Computed values

Ga3AlPN3 (Pm, No. 6); HISS; computed band gap E_g 1.38 eV
MnP-type PtSi, +3% (100) biaxial strain; optB86b-vdW; N(E) within ~0.2 eV of E_F 0.266 states/eV per atom
wurtz-stannite Ag2CdSiS4, (010) plane strained biaxially by +2.4%, remaining dimensions unchanged; GGA-PBEsol; computed band gap E_g 0.89 eV [lab value: unstrained Ag2CdSiS4 (Pmn21): band gap 2.56 eV (powder, diffuse reflectance)]
SrCaSn2TeS3 (Pm, No. 6); HSE06 hybrid DFT (remark: doubtful); m_e* 0.61 m₀
zircon-type ScPO4 (I4_1/amd, No. 141); HSE06+BSE; binding energy E_b of the lowest-energy direct exciton 1.090 eV; first bright exciton energy E_X 5.839 eV; index of refraction at 589 nm (excitons included) 1.941
hexagonal ZrP (P6_3/mmc, No. 194); GGA-PBEsol; N(E) within ~0.2 eV of E_F 0.276 states/eV per atom
TiSnS4 (titanium tin sulfide) (P3m1, No. 156), (0001) plane strained biaxially by -3%, remaining dimensions unchanged; PET-OMat-S+D3(BJ) (machine-learned potential) (remark: without LO-TO splitting); highest-frequency Γ mode without LO–TO splitting 395 1/cm
NbPt3 (Pm-3m), on the lattice of NbIr3; DFT-LDA; N(E) within ~0.2 eV of E_F 1.224 states/eV per atom; average Fermi velocity 2.808 10⁵ m/s
InGa5PSb5 (Pmm2); PET-OMat-S (machine-learned potential); bulk modulus B_0 46 GPa
BeCN2 (I-42d, No. 122), at 6 GPa; r²SCAN0; computed minimum direct band gap 6.800 eV
Ti-In-Al compound Ti3In2Al (P4/mmm, No. 123), in the Sc3In2Al lattice; r2SCAN meta-GGA; N(E) within ~0.2 eV of E_F 0.927 states/eV per atom; free-carrier plasma energy averaged over all directions 3.279 eV; ħω_p,ab 3.791 eV; ρ_0λ averaged over transport directions 15.51 10⁻¹⁶ Ω m²; in-plane ρλ product 11.57 10⁻¹⁶ Ω m²; ρ × λ parallel to the c axis 48.64 10⁻¹⁶ Ω m²
Ag2Cu2TiS4 (silver copper titanium sulfide) (I-42m, No. 121); v2-sregTM; m_e* 0.93 m₀
CaThBr6 (calcium thorium bromide) (C2/m, No. 12); rVV10; atomic volume 35.4 A^3/atom
ScGe (scandium germanide) (P2_1/m, No. 11); HSE06 hybrid DFT; computed band gap E_g 0.00 eV
HfZrSbN (P-6m2, No. 187); GGA-PBEsol; room-temperature resistivity 24.7 μΩ cm
Ti-Au-Al compound TiAuAl (F-43m, No. 216); r2SCAN meta-GGA (remark: doubtful: two programs disagree under PBEsol); hole eff. mass (directional harmonic avg.) 1.625 m₀